First-principles data

Calculations on Te_S in sodium hydrosulfide (NaHS) (R3m) (1 of 12 replaced) with r²SCANh yield a computed maximum gap around the Fermi energy of 4.099 eV and a computed energy separation between the highest filled and lowest empty states of 4.099 eV.
With B3PW91, we obtain for Ag_Bi (6-fold site) in beta-bismuth niobate (1 of 4 replaced) a computed maximum gap around the Fermi energy of 2.101 eV and a computed energy separation between the highest filled and lowest empty states of 1.879 eV. In experiments on undoped BiNbO4 (P-1), the band gap is 3.36 eV (powder, diffuse reflectance).
With HSE06, we obtain for Te_Se (site 1 of 2) in Cu3PS2Se2 (Pmn2_1) (1 of 8 replaced) a computed maximum gap around the Fermi energy of 1.413 eV and a computed energy separation between the highest filled and lowest empty states of 1.413 eV.
Calculations on a neutral Ag vacancy (site 1 of 2) in Ag2SnTe3 (Cc) (36-atom cell) with HSE06 yield a computed maximum gap around the Fermi energy of 0.360 eV. In the lab, undoped Ag2SnTe3 (phase not stated) shows a band gap of 0.08 eV (electrical).